Computed values

Ni$_{2}$LaSi$_{2}$ (#139), same cell size and shape as LaNi$_{2}$Ge$_{2}$ | GGA-PBEsol | calculated band gap: 0.0 eV
Hf$_{2}$BO (#166), same cell size and shape as Hf$_{2}$CO | DFT-LDA | electronic density of states near the Fermi level (within about 0.2 eV): 0.287 states/eV per atom | Fermi velocity averaged over the Fermi surface: 6.887 10⁵ m/s
AlSc$_{2}$BiO$_{6}$ (#146) | revTPSS | electron effective mass: 0.86 mₑ
L12 FePd$_{3}$ (#221) | GGA-PBEsol | total magnetic moment per atom: 1.1 μB per atom; vs experiment: saturation moment per atom = 1.06 μB (Cu3Au type, 300 K)
IrCo3Si4 (R3), +2% uniaxial strain along [0001], other dimensions held | GFN1-xTB (tight binding) (remark: without LO-TO splitting) | highest optical phonon frequency at Γ: 374 cm⁻¹
L12 Pt$_{3}$Fe (#221) | r²SCAN (remark: not the ground state) | electronic density of states near the Fermi level (within about 0.2 eV): 0.739 states/eV per atom | Fermi velocity averaged over the Fermi surface: 4.334 10⁵ m/s | spin polarization around the Fermi energy: -24.55 % | largest atomic spin magnetic moment: 3.478 μB; vs experiment: ordered moment = 3.3 μB (for Fe, neutron diffraction)
Zn$_{2}$SeTe (#156), -0.5% (11-20) biaxial strain | Stillinger-Weber (force field) | lowest Γ-point phonon frequency excluding acoustic modes (imaginary reported as negative): 76.07 cm⁻¹
AlMn$_{2}$ScAs (#107), spin-restricted | r²SCAN | electronic density of states near the Fermi level (within about 0.4 eV): 1.294 states/eV per atom
Ti$_{2}$ZrBa$_{3}$O$_{9}$ (#99), at 15 GPa | GGA-PBEsol | cell length a: 3.960 Å | c lattice constant: 11.79 Å | theoretical density: 6.674 g/cc | average nearest-neighbor distance: 2.108 Å | shortest center-to-vertex distance in the O coordination polyhedron: 1.896 Å | longest O–neighbour distance in the first coordination sphere: 2.078 Å
Nb$_{2}$SnSe$_{6}$, two-dimensional (2D) nanosheet, same cell size and shape as SnNb$_{2}$S$_{6}$ | GGA-PBE (remark: doubtful) | electronic density of states near the Fermi level (within about 0.2 eV): 0.437 states/eV per atom
Zn$_{3}$MgO$_{4}$ (#156), -2.25% biaxial strain parallel to (10-10), zero out-of-plane strain | MACE-MPA-0+D3(BJ) (machine-learned potential) | energy difference ΔE with respect to the unstrained lattice: 11.94 meV/atom | ⟨σ$_{∥}$⟩ (tension positive): -7.343 GPa
IrNiCu2 (Pmm2) | MACE-MPA-0 (machine-learned potential) | E$_{f}$: 0.1 eV per atom
CsCl-type CoHf | r²SCAN | Fermi velocity averaged over the Fermi surface: 5.667 10⁵ m/s | largest atomic spin magnetic moment: 1.396 μB
TiC (#225), same cell size and shape as VC | r²SCAN | average nearest-neighbor distance: 2.074 Å | average Ti-site bond length (6 nearest neighbors): 2.074 Å
TiZrPb$_{2}$O$_{6}$ (#123) | GGA-PBEsol | E$_{f}$: -2.5 eV per atom
Ba2PbGeO6 (P4/mmm) | MACE-MPA-0 (machine-learned potential) | V/N: 14 Å3/atom